{"formula": "ordered Sn0.5Ge0.5", "sg": "Imm2, No. 44", "case": "under biaxial strain of +2% in the (010) plane", "xc": "PET-OMAD-S (machine-learned potential)", "E(ε) − E(0) [meV atom⁻¹]": 6.120, "average in-plane stress (tensile positive) [GPa]": 1.709}
{"formula": "FeAg", "sg": "R-3m", "case": "+1.6% biaxial strain in the (10-10) plane", "xc": "MACE-MPA-0 (machine-learned potential)", "E(ε) − E(0) [meV atom⁻¹]": 3.775, "average in-plane stress (tensile positive) [GPa]": 2.416}
{"formula": "rutile GeO2", "sg": "P42/mnm", "lab value": "band gap 4.68 eV (rutile, 10 K, optical absorption)", "xc": "LAK", "theoretical smallest valence-to-conduction band gap at the same k-point [eV]": 2.368}
{"formula": "PbI2", "case": "free-standing 2D crystal, strained -1% along both in-plane axes", "xc": "TPSS", "E_vac − E_VBM [eV]": 6.5}